DFT results

Formula & Symmetry & Functional & Mean atomic volume [Å³/atom] & experiment \\
\hline
Ca$_3$LaIn$_4$ & R$\bar{3}$m & r²SCAN & 29.1 & - \\
AlB$_3$O$_6$ (aluminium metaborate) & P6$_3$/m & PBE0 & 10.7 & - \\
Na$_4$Sn$_2$P$_2$Cl$_3$ & R$\bar{3}$m & r²SCAN & 22.9 & - \\
GeIrSe & P21/c & r²SCAN+rVV10 & 17.9 & - \\
triclinic Bi6CeO12 & P-1 & r²SCAN & 15.7 & - \\
NiBe$_2$Al$_4$ & Cmcm & r²SCAN & 12.9 & - \\
thiospinel CoFe$_2$S$_4$ & - & r²SCAN & 16.9 & - \\
chalcopyrite NaPN$_2$ & I$\bar{4}$2d & r²SCAN & 10.7 & volume = 10.78 Å³/atom (diffraction) \\
RhPS & P2$_1$3 & r²SCAN+rVV10 & 15.0 & - \\
TaMoN2 & P-6m2 & r²SCAN & 10.4 & - \\
LiSrYH$_4$F$_2$ & I4mm & r²SCAN & 13.3 & - \\
LiAg3Sc4S8 & R-3m & r²SCAN+rVV10 & 18.8 & - \\